Computed values

## Au3Al intermetallic (space group I4/mmm)
vdW-DF results
density of states within about 0.2 eV of the Fermi level: 0.322 states/eV per atom
mean Fermi velocity: 10.37 10⁵ m/s

## CdNa2SiSe4 (space group I-42m)
DFT-HSE06 results
mean electron mass: 0.21 electron masses

## zinc vanadium oxide (Zn3V2O8) (space group R-3m), (0001)-plane biaxial strain: -2%
DFT-HSE06 results
computed smallest direct gap: 4.587 eV
energy relative to the unstrained cell: 6.113 meV/atom
mean in-plane stress, positive in tension: -4.516 GPa
observed: unstrained Zn3V2O8 (Cmce): band gap = 2.96 eV (powder, UV-vis absorption edge with integrating sphere)

## ordered CuIn0.5Ga0.5O2 (space group P-6m2)
DFT-HSE06 results
computed smallest direct gap: 2.925 eV
hole mass (harmonic mean over directions): 2.691 m_e